DFT results

Within HSE06@PBE, NaBCl4 in Cmcm is found to have a calculated band gap of 6.95 eV.

GaAl5Sb6 in P3m1 was studied in DFT-PBE, where its lowest optical phonon at the zone centre (negative if imaginary) equals 29.50 cm⁻¹.

Within DFT-PBE, MgMnGe in P4/nmm (under uniaxial strain of -0.75% in the [001] direction) is found to have a density of states within about 0.2 eV of the Fermi level of 0.577 states/eV per atom, a spin polarisation near the Fermi level of -28.35 %, a largest spin moment on one atom of 2.189 μB, an energy relative to the unstrained cell of 0.451 meV/atom and a uniaxial stress, positive in tension of -1.081 GPa. In experiments on unstrained MgMnGe (P4/nmm), the ordered moment is 2.9 μB (powder, for Mn, 2 K, neutron diffraction).

GeSi2N4 in Cc (under uniaxial strain of -2% in the [001] direction) was studied in DFT-PBEsol, where its volume equals 10.0 Å³/atom.